r2SCAN run on γ-Mg₂SiO₄ finished: mean atomic volume = 9.3 Å³/atom; vs lab value: volume = 9.36 Å³/atom (diffraction)